Computed values

Co4Zn9 [I-43m] | DFT-r2SCAN | volume per atom 13.0 Å³ per atom
Li2AlBTe4 [Pc, monoclinic] | B3LYP | volume per atom 27.9 Å³ per atom
W9N [Amm2, orthorhombic] | DFT-r2SCAN | volume per atom 14.8 Å³ per atom
V2O5 (vanadium pentoxide) [P4/n, tetragonal] | DFT-r2SCAN | volume per atom 12.6 Å³ per atom; vs expt.: V2O5 (Pmmn): volume = 12.80 Å³/atom (292 K, diffraction)
LiMg4Cu4Ge4 [P-43m, cubic] | DFT-PBEsol | volume per atom 15.9 Å³ per atom
Ra4Ba4PtHf7O24 [P3m1, trigonal] | r2SCAN+rVV10 | volume per atom 14.9 Å³ per atom
Ba2Re2O9 [Pnma] | DFT-r2SCAN | volume per atom 16.8 Å³ per atom
ordered FeSe1.5S0.5 [Pmn21, orthorhombic] | r2SCAN+rVV10 | volume per atom 15.5 Å³ per atom
Sc4Pt3Au [Im-3m, cubic] | DFT-r2SCAN | volume per atom 18.1 Å³ per atom
KYMg2S4 [R-3m, rhombohedral] | DFT-HSE06 | volume per atom 24.5 Å³ per atom
half-Heusler LuPtBi [F-43m, cubic] | r2SCAN+rVV10 | volume per atom 23.9 Å³ per atom
TiTaO4 [Cmm2, orthorhombic] | DFT-r2SCAN | volume per atom 11.2 Å³ per atom
Li2GaGeO3N [Pmn21, orthorhombic] | DFT-HSE06 | volume per atom 10.8 Å³ per atom
Cs2Cd2Te3 [C2/c, monoclinic] | DFT-r2SCAN | volume per atom 42.0 Å³ per atom
TaMo2Si6 [C222, orthorhombic] | DFT-r2SCAN | volume per atom 13.7 Å³ per atom
LiSbO3 (lithium antimonate) [R-3, rhombohedral] | DFT-r2SCAN | volume per atom 11.3 Å³ per atom; vs expt.: LiSbO3 (Pnna): volume = 10.78 Å³/atom (diffraction)
Zn2PdO3 [P42/mmc] | DFT-r2SCAN | volume per atom 12.1 Å³ per atom
Sn2GeRuS4 [Cmc21] | DFT-r2SCAN | volume per atom 23.7 Å³ per atom
CeHf7O16 [C2, monoclinic] | DFT-r2SCAN | volume per atom 12.5 Å³ per atom
CdP2 [C2221] | HSEsol | volume per atom 23.1 Å³ per atom; vs expt.: CdP2 (Pna21): volume = 23.07 Å³/atom (diffraction)
Po3Se4 [P2/c, monoclinic] | r2SCAN+rVV10 | volume per atom 29.5 Å³ per atom
MgSnP2 [I-42d] | DFT-r2SCAN | volume per atom 25.0 Å³ per atom
Y2Zn15Ga2 [R-3m, rhombohedral] | DFT-r2SCAN | volume per atom 15.7 Å³ per atom
PdCu3 [I4/mmm] | DFT-r2SCAN | volume per atom 12.4 Å³ per atom; vs expt.: PdCu3 (P4/mmm): volume = 12.50 Å³/atom (diffraction)
ordered CuIn1.5Al0.5 [R3m, rhombohedral] | DFT-r2SCAN | volume per atom 19.5 Å³ per atom
Si6O9N2 [R-3c, rhombohedral] | r2SCAN+rVV10 | volume per atom 12.8 Å³ per atom
Pb4Bi2Te [R-3m, rhombohedral] | r2SCAN+rVV10 | volume per atom 34.2 Å³ per atom
La4LuSc2AlO12 [P-1, triclinic] | DFT-r2SCAN | volume per atom 13.1 Å³ per atom
Al2Te3 (aluminum telluride) [P31, trigonal] | DFT-HSE06 | volume per atom 32.3 Å³ per atom
Bi3SiS6 [Cmc21, orthorhombic] | r2SCAN+rVV10 | volume per atom 24.7 Å³ per atom
(NH4)3Pb3BiTe4F4 [R3m] | optB86b-vdW | volume per atom 17.2 Å³ per atom
Ta2MoFe [Fm-3m] | DFT-r2SCAN | volume per atom 15.4 Å³ per atom